{"formula": "BaTe", "sg": "P63/mmc, hexagonal", "xc": "r²SCAN+rVV10", "heat of formation [eV per atom]": -2.07, "experimental value": "BaTe (Fm-3m): formation enthalpy -64.4 kcal/mol (298 K)"}
{"formula": "Rh5Pd2", "sg": "R-3m", "xc": "PBEsol", "heat of formation [eV per atom]": 0.02}
{"formula": "Co2MoN3", "sg": "Imm2, orthorhombic", "xc": "r2SCAN", "heat of formation [eV per atom]": -0.14}
{"formula": "La2O3", "sg": "P63mc, hexagonal", "case": "no spin", "xc": "r2SCAN", "heat of formation [eV per atom]": -3.55, "experimental value": "La2O3 (P-3m1): formation enthalpy -1790 kJ/mol (298 K, thermochemical tables)"}
{"formula": "HgAl2Se2", "sg": "P-6m2, hexagonal", "xc": "r²SCAN+rVV10", "heat of formation [eV per atom]": -0.61}
{"formula": "Mg2OsSi", "sg": "P63/mmc, hexagonal", "xc": "r2SCAN", "heat of formation [eV per atom]": -0.27}
{"formula": "Mg2Ga3IrO8", "sg": "R-3m, rhombohedral", "xc": "r2SCAN", "heat of formation [eV per atom]": -2.11}
{"formula": "Cr22VReO72", "sg": "Pm, monoclinic", "xc": "r²SCAN+rVV10", "heat of formation [eV per atom]": -1.67}
{"formula": "Mo3GaSi5", "sg": "P3221", "xc": "r2SCAN", "heat of formation [eV per atom]": -0.41}
{"formula": "Be3Po2Te", "sg": "Cmc21", "xc": "HSE06", "heat of formation [eV per atom]": -0.28}
{"formula": "Sc3ZrNbSnB8Bi", "sg": "P3m1", "xc": "r2SCAN", "heat of formation [eV per atom]": -0.79}
{"formula": "K2OsO4", "sg": "I4/mmm, tetragonal", "xc": "r2SCAN", "heat of formation [eV per atom]": -1.51}
{"formula": "Hf4Pt4InSn3", "sg": "P-43m, cubic", "xc": "r2SCAN", "heat of formation [eV per atom]": -1.03}
{"formula": "BiSn4V15O48", "sg": "P1", "xc": "r2SCAN", "heat of formation [eV per atom]": -2.24}
{"formula": "WSiO4", "sg": "Cmcm, orthorhombic", "xc": "r²SCAN+U", "heat of formation [eV per atom]": -2.42}
{"formula": "Ta2Co2GaSb", "sg": "P-4m2, tetragonal", "xc": "r²SCAN+rVV10", "heat of formation [eV per atom]": -0.33}
{"formula": "Rh5Bi8", "sg": "P-1, triclinic", "xc": "r²SCAN+rVV10", "heat of formation [eV per atom]": -0.18}
{"formula": "HfNi8InGa6", "sg": "Pm-3m, cubic", "xc": "r²SCAN+rVV10", "heat of formation [eV per atom]": -0.34}
{"formula": "Cs2Hf2Te5", "sg": "C2/m, monoclinic", "xc": "r²SCAN+rVV10", "heat of formation [eV per atom]": -1.12}
{"formula": "Y2O3", "sg": "P42/nmc", "xc": "r2SCAN", "heat of formation [eV per atom]": -3.71, "experimental value": "Y2O3 (cubic, Ia-3): formation enthalpy -3.95 eV/atom (298 K)"}
{"formula": "LiNiAlBr6", "sg": "C2, monoclinic", "xc": "r2SCAN", "heat of formation [eV per atom]": -1.19}
{"formula": "HfTaAl2", "sg": "I4/mmm", "xc": "r2SCAN", "heat of formation [eV per atom]": -0.34}
{"formula": "Y4AuTa11O36", "sg": "P-1, triclinic", "xc": "r²SCANh", "heat of formation [eV per atom]": -3.08}
{"formula": "CaCu5-type SrCu5", "xc": "r2SCAN", "heat of formation [eV per atom]": -0.05}
{"formula": "AcIr2Si2", "sg": "P21/c, monoclinic", "xc": "r2SCAN", "heat of formation [eV per atom]": -1.08}
{"formula": "Bi2MgO6", "sg": "P-31m", "xc": "r2SCAN", "heat of formation [eV per atom]": -1.28}
{"formula": "RbF·H2O", "sg": "Cm, monoclinic", "xc": "r²SCAN+rVV10", "heat of formation [eV per atom]": -1.82}
{"formula": "Co2NbAl", "sg": "P4/mmm", "xc": "r2SCAN", "heat of formation [eV per atom]": -0.31}
{"formula": "Ba3YIn2O4", "sg": "P-42m", "xc": "PBEsol", "heat of formation [eV per atom]": -2.27}
{"formula": "Ti16Cu11P16Te8", "sg": "P-3m1", "xc": "r2SCAN", "heat of formation [eV per atom]": -0.77}
{"formula": "CaYAlGeO6", "sg": "P21, monoclinic", "xc": "r2SCAN", "heat of formation [eV per atom]": -3.07}
{"formula": "Nb2CSe2", "sg": "P-3m1, trigonal", "xc": "r²SCAN+rVV10", "heat of formation [eV per atom]": -0.92}